DFT results

RbAg3Te2 [C2/m]
functional: HSE
calculated smallest direct gap: 1.00 eV

Na2BeGeO4 [I-4]
functional: r²SCAN
high-frequency dielectric constant ε_∞: 2.76
minimum optical vibrational frequency: 134 cm⁻¹
highest Γ-point phonon frequency including LO–TO splitting: 891 cm⁻¹
1/ε_∞ − 1/ε_0: 0.230

AgInHfBr6 [R3]
functional: vdW-DF-cx
ΔH_f: -0.97 eV atom⁻¹

MgNiF6 [R-3]
functional: r2SCAN+U
net spin moment: 0.00 μB per atom

LiBF4 [I-4]
functional: r²SCAN
largest squared coupling factor of the longitudinal thickness mode: 9.2 %
highest longitudinal piezoelectric stress constant: 0.14 C/m2
highest e31,f of a substrate-clamped film: 0.22 C/m2
largest ratio of the squared effective piezoelectric coefficient e31,f to the absolute permittivity: 2.0 GPa
hydrostatic charge constant (d_h): 0.0 pC/N

Tl3InCl4 [R-3m]
functional: DD-RSH-CAM with spin-orbit coupling
calculated difference between the lowest direct and fundamental band gaps (E_dir − E_g) in DD-RSH-CAM: 0.16 eV

CsHgBO3 [P2_13]
functional: a calculation of effective masses (r2SCAN on HSE06's structure, without spin-orbit coupling)
minimum eigenvalue of the hole effective-mass tensor: 3.69 m₀
effective hole mass m_h* along the direction of largest mass: 3.69 m₀
VB1–VB2 splitting at the VBM: 0.23 eV
minimum interband spacing to the next-higher band over near-edge electron states: 2.51 eV
minimum VB1–VB2 splitting over states near the VBM: 0.00 eV
energy of the lowest opposite-spin conduction state above the conduction band minimum: 0.00 eV

CdSiN2 [I-42d]
functional: HSE
calculated bandgap energy: 3.04 eV

ZrTi2AlH [P4/mmm]
functional: r²SCAN
V/N: 14.8 Å³ per atom

Pb5Bi2O4F8 [Imm2]
functional: r2SCAN+rVV10
remark: without LO-TO splitting
top zone-centre optical mode: 491 cm⁻¹

Na2Ba3Te2F4 [I4/mmm]
functional: r2SCAN+rVV10
V/N: 24.9 Å³ per atom

pyrargyrite Ag3SbS3
functional: HSE
calculated smallest direct gap: 2.32 eV

ScOBr [Pmmn]
functional: r²SCAN
calculated E_P at the smallest direct gap: 0.21 eV

AgPTe2 [R-3m]
functional: r2SCAN, for the best-conducting or the mean polarisation
photon energy at which the imaginary part of the interband dielectric function reaches 1 (highest-conductivity polarization or polarization average): 0.32 eV
first plasmon energy E_p (best-conducting or mean polarisation): 16.78 eV

PbFCl-type LaSF
functional: HSE
calculated smallest direct gap: 2.41 eV
experimental value: band gap 2.71 eV (powder, diffuse reflectance)

Rb2Li4Zn2Te7 [P2/m]
functional: r2SCAN+rVV10
V/N: 29.8 Å³ per atom

ZnTi(BO3)2 [R-3]
functional: r2SCAN+rVV10
total (electronic + ionic) dielectric constant: 17.5

NaCl-type SrO
functional: r²SCAN
direction-averaged CLTE at 300 K (full QHA with r2SCAN): 13.2 ppm/K
fraction of the positive thermal expansion cancelled by negative-Grüneisen phonons at 300 K (r2SCAN): 0.0 %
mismatch in average coefficient of linear thermal expansion (CLTE) at 300 K against a reference of 17 × 10⁻⁶/K (r2SCAN): 4.6 ppm/K
experimental value: linear thermal expansion coefficient 13.3 10⁻⁶/K (273 to 1473 K)

BaSnS2 [Pmn2_1]
functional: r2SCAN+rVV10
ρ_calc: 4.67 g/cm^3
signed distance to the hull of all other phases (positive above): 106 meV atom⁻¹
cohesive energy: 4.39 eV atom⁻¹
experimental value: BaSnS2 (monoclinic, P21/c): density 4.6298 g/cm³ (X-ray density)

H3SI [R3m]
functional: HSE
calculated smallest direct gap: 4.80 eV

C16 Zr2Ni [I4/mcm]
functional: r²SCAN
calculated bandgap energy: 0.00 eV
experimental value: band gap 0 eV (a metal, no gap)

MgCuSn [P4/nmm]
functional: r²SCAN
minimum plasma frequency over polarization directions: 4.86 eV
planar-surface α_s: 39 %
plasmonic quality factor −ε_1/ε_2 at 633 nm: 0.00
reflectance R at λ = 633 nm: 29 %

ThRuIn5 [P4/mmm]
functional: GGA-PBE
ΔH_f: -0.25 eV atom⁻¹

Cs2PdAt6 [I4/mmm]
functional: r2SCAN+rVV10
calculated bandgap energy: 0.16 eV

Na2Ni3S4 [P1]
functional: r²SCAN
maximum magnetic moment on an individual atom: 1.17 μ_B
magnetization: 0.00 T
energy of the lowest non-ferromagnetic order relative to the ferromagnetic state: -24 meV per magnetic atom

PbSeO4 [I4_1/a]
functional: HISS
calculated bandgap energy E_g from HISS: 5.18 eV
calculated E_g^dir − E_g (HISS): 0.22 eV
experimental value: PbSeO4 (P21/c): band gap 4.3 eV (powder, diffuse reflectance)

Sc3ZrSb2 [I4/mmm]
functional: r²SCAN
calculated bandgap energy: 0.00 eV

MgZrO3 [R-3]
functional: HSE
calculated smallest direct gap: 6.25 eV

Ag2GeS3 [Cmc21]
functional: HSE
calculated smallest direct gap: 1.83 eV
experimental value: smallest direct gap 2.13 eV (powder, UV-vis diffuse reflectance)

CsClF4 [Cmmm]
functional: HSE
remark: without LO-TO splitting
top zone-centre optical mode: 546 cm⁻¹

Hg8Sb3O4F15 [P-1]
functional: r2SCAN with independent particles and HSE06's gap, at long wavelengths
static birefringence Δn (IPA): 0.277
independent-particle refractive index in the long-wavelength limit: 1.88

Cs2RbLuF6 [Fm-3m]
functional: r²SCAN
ΔH_f: -3.56 eV atom⁻¹